DFT results

YMn4Al8 (I4/mmm) was studied in r²SCAN, where its magnetization M equals 0.0 μB per atom.
Pr5Co19B6 (P6/mmm) was studied in r²SCAN (remark: 4f moments left out; the magnetic order is undecided), where its magnetization M equals 0.6 μB per atom. Experimentally, Pr5Co19B6 (P6/mmm) has a saturation moment per atom of 0.79 μB (saturation magnetization).
Within r²SCAN, DyPt2Si2 (I4/mmm) (remark: 4f moments left out) is found to have a magnetization M of 0.0 μB per atom.
LaMg2Cu2 (C2/m) was studied in r²SCAN, where its magnetization M equals 0.0 μB per atom.
Th4CS3 (Cmmm) was studied in r²SCAN, where its magnetization M equals 0.0 μB per atom.
Within r²SCAN, Lu5Ni2Bi (I4/mcm) is found to have a magnetization M of 0.0 μB per atom.
Within r²SCAN, CrZr3S6 (R-3) is found to have a magnetization M of 0.0 μB per atom.
Within r²SCAN, Pd5PbAs (P4/mmm) is found to have a magnetization M of 0.0 μB per atom.
Within GGA-PBEsol, CaNi4B (P6/mmm) is found to have a magnetization M of 0.0 μB per atom.
Within r2SCAN+rVV10, Hg3BeS4 (I-42m) is found to have a magnetization M of 0.0 μB per atom.
Within r2SCANh, Sr2FeH6 (Fm-3m) is found to have a magnetization M of 0.0 μB per atom.
Ba4Ta4O11 (P4/mmm) was studied in r²SCAN, where its magnetization M equals 0.0 μB per atom.
Within r2SCAN+rVV10, Na2SnAs2S6 (P-3) is found to have a magnetization M of 0.0 μB per atom.
calcite-type strontium carbonate was studied in r²SCAN, where its magnetization M equals 0.0 μB per atom.
Within r²SCAN, Ti3CO2 (Fddd) is found to have a magnetization M of 0.0 μB per atom.
Within r²SCAN, Ti6Al2N (I4/mmm) (remark: the magnetic order is undecided) is found to have a magnetization M of 0.1 μB per atom.
Ca2Mn3O8 (C2/m) was studied in r2SCAN+U (remark: the magnetic order is undecided), where its magnetization M equals 0.7 μB per atom.
YTi2Ga4 (I4/mmm) was studied in r²SCAN, where its magnetization M equals 0.0 μB per atom.
MnFe3Al (P21/c) was studied in r²SCAN, where its magnetization M equals 2.2 μB per atom.
Within r2SCAN+U, trisodium hexafluorochromate (P2_1/c) (remark: the magnetic order is undecided) is found to have a magnetization M of 0.3 μB per atom.
Cu3AsS4 (P-43m) was studied in r²SCAN, where its magnetization M equals 0.0 μB per atom.
Li6CrH8 (Fm-3m) was studied in r²SCAN, where its magnetization M equals 0.3 μB per atom.
Within r²SCAN, Cs2Ba2O3 (R-3m) is found to have a magnetization M of 0.0 μB per atom.
Ho4InS2 (Cmcm) was studied in r2SCAN+rVV10 (remark: 4f moments left out), where its magnetization M equals 0.0 μB per atom.